Computed values

## Ti4NbV3Si4 [I-42m]
BEEF-vdW results
volume: 15.0 Å³/atom

## In2Ga5Sb7 [R3m]
PBEsol results
volume: 30.3 Å³/atom

## AlBN2 [P-4m2], (001) plane strained biaxially by -1%
r2SCAN results
volume: 7.9 Å³/atom

## Ni2In [Fd-3m]
MS-PBEl results
volume: 13.6 Å³/atom
experiment: Ni2In (P63/mmc): volume 13.56 Å³/atom (diffraction)

## BaZnAgGe2 [I-4m2]
r2SCAN results
volume: 22.3 Å³/atom

## TiNbRu4Rh2Al4 [C2/m]
r2SCAN results
volume: 13.9 Å³/atom

## rutile germanium dioxide [P42/mnm]
PBEsol results
volume: 9.4 Å³/atom
experiment: volume 9.20 Å³/atom (diffraction)

## Nb3TiC4 [Cmmm]
MACE-MPA-0 (machine-learned potential) results
volume: 11.1 Å³/atom

## InAl2GaAsSb3 [Pm]
LDA results
volume: 27.9 Å³/atom

## 6H-zinc sulfide, at a pressure of 1.5 GPa
Stillinger-Weber (force field) results
volume: 19.4 Å³/atom
experiment: ZnS (16-layer polytype, P63mc) at ambient pressure: volume 19.78 Å³/atom (diffraction)

## VPd2 [Immm], -2.4% strain applied along the [001] axis
rev-vdW-DF2 results
volume: 14.2 Å³/atom
experiment: unstrained VPd2 (Immm): volume 14.18 Å³/atom (diffraction)

## Hg6S2TeSe3 [P1]
Stillinger-Weber (force field) results
volume: 27.9 Å³/atom